Computed values

| crystal | symmetry | case | functional | remark | result | experiment |
|---|---|---|---|---|---|---|
| lutetium iridium silicide LuIrSi3 | No. 107 | - | PBEsol | - | lowest zone-center optical phonon frequency (negative if imaginary) 81.35 cm-1 | - |
| Al3PAsSb | No. 156 | - | PBEsol | - | elastic stiffness coefficient c33 135.8 GPa; elastic stiffness coefficient c44 31.18 GPa; Poisson's ratio (Voigt–Reuss–Hill average) 0.273; Vickers hardness (empirical model) 5.500 GPa; polycrystalline longitudinal sound velocity 5.721 km/s; transverse wave speed c_T in a polycrystalline solid 3.198 km/s | - |
| Ti-Au-Ag-Al compound Ti2AuAgAl2 | No. 187 | - | PET-OMAD-S (machine-learned potential) | without LO-TO splitting | highest Γ-point phonon frequency 319 cm-1 | - |
| YAg2Al3 | P6/mmm | - | PBEsol | - | volume per atom 18.3 A^3/atom | - |
| Sc-Cu-Ru-Ag compound Sc4CuRuAg4 | No. 65 | - | N12 | - | E_f -0.27 eV/atom | - |
| BaMgTl2Cl6 | R-3 | - | PBEsol | - | directionally averaged hole effective mass (harmonic mean) 1.838 m_e | - |
| rock-salt SnTe | Fm-3m | -2.25% uniaxial strain along [001], other dimensions held | PBEsol | - | computed band gap 0.00 eV | unstrained SnTe (Fm-3m): band gap 0.2 eV |
| β-WP2 | - | (100) in-plane biaxial strain of +2% | PBEsol | - | lowest zone-center optical phonon frequency (negative if imaginary) 156.2 cm-1 | - |
| LaAlSi | P-6m2 | - | AM05+SOC | - | E_f -0.68 eV/atom | - |
| sodium rhodium telluride NaRhTe2 | No. 164 | - | PET-OMat-S (machine-learned potential) | - | G_H 23.82 GPa; Young's modulus E in the Hill approximation 61.08 GPa; elastic stiffness coefficient c11 99.49 GPa; elastic stiffness coefficient c12 34.18 GPa; elastic stiffness coefficient c13 30.54 GPa; elastic stiffness coefficient c33 52.67 GPa | - |
| Cr-Fe-Ir compound Cr2FeIr9 | No. 164 | - | PBEsol+SOC | - | DOS within ~0.4 eV of E_F 0.956 states/eV per atom; maximum spin magnetic moment on a single atom 2.558 μ_B; maximum absolute site-resolved orbital moment m_orb 0.120 μ_B | - |
| Sc2InAlN4 | Cmmm | -3% biaxial strain in the (100) plane | PBEsol on HSE06 bands+SOC | doubtful | average electron mobility μ_e parallel to the strain plane at room temperature 257.5 cm2/V·s | - |
| ordered Mg0.5Zn0.5S | No. 160 | - | PET-OMat-S (machine-learned potential) | - | volume per atom 21.6 A^3/atom | - |
| Si3C | No. 160 | at 5 gigapascals | GFN1-xTB (tight binding) | - | volume per atom 15.6 A^3/atom | - |
| Y-Sc-Cu compound YScCu6 | No. 123 | - | MACE-MPA-0 (machine-learned potential) | without LO-TO splitting | highest Γ-point phonon frequency 241 cm-1 | - |
| rubidium sodium phosphide RbNa2P | No. 59 | - | HSE06 | - | E_f -0.32 eV/atom | - |